DFT results

the orthorhombic In₂Al₃As₅(100) surface [#44] (4.1 Å film) was studied in PBE0@PBE, where its calculated lowest direct bandgap equals 3.079 eV.
Within DFT (LDA), NbWS3Se [Cm] (remark: doubtful: it includes the strain energy of another functional's geometry) is found to have an E_form of -1.00 eV per atom.
Within DFT (LDA), the rhombohedral CdGeP₂(11-20) surface [#160] (4.0 Å film) is found to have a VBM depth below vacuum of 5.70 eV.
Within WC, tetragonal WP [#109] is found to have a DOS within ~0.2 eV of E_F of 0.528 states/eV per atom and an average electron speed at the Fermi level of 4.801 10⁵ m/s.
Within vdW-DF-C09, the wurtzite InN(10-10) surface [#186] (6.1 Å film) is found to have a VBM depth below vacuum of 5.21 eV.
the zinc-blende GaN(110) surface [#216] (6.4 Å film) was studied in vdW-DF-cx, where its calculated lowest direct bandgap equals 1.666 eV. Experiment gives bulk GaN (zincblende, F-43m) a band gap of 3.28 eV (0 K).
Within DFT-PBEsol, In substituting for Si (next to 4 C) in Si4C3Ge [Amm2] (1 in 16) is found to have a substitutional energy of -0.12 eV.
MnZn3 [P63/mmc] was studied in vdW-DF, where its atomic volume equals 14.7 A^3/atom. Experimentally, MnZn3 (Pm-3m) has a volume of 14.38 Å³/atom (diffraction).
Within PBE0@PBE, a 2D form of 3R-MoTe₂ (2 layers) is found to have a calculated lowest direct bandgap of 2.100 eV. As measured, bulk MoTe2 (P63/mmc) has a smallest direct gap of 1.03 eV (room-temperature photoluminescence).
A sheet of Ge2SSe [Pmc21] (1 layer) was studied in rVV10, where its cleaving energy equals 0.50 J m-2.
A V_Li× center in rhombohedral NaLiNb₂O₆ [#146] (40-atom cell) was studied in DFT (LDA), where its total spin magnetic moment of the cell equals 0.972 Bohr magnetons and its maximum atom-resolved spin moment equals 0.077 Bohr magnetons.
orthorhombic NbMnP [#62] was studied in DFT-r2SCAN, where its net spin moment equals 0.66 μ_B/atom.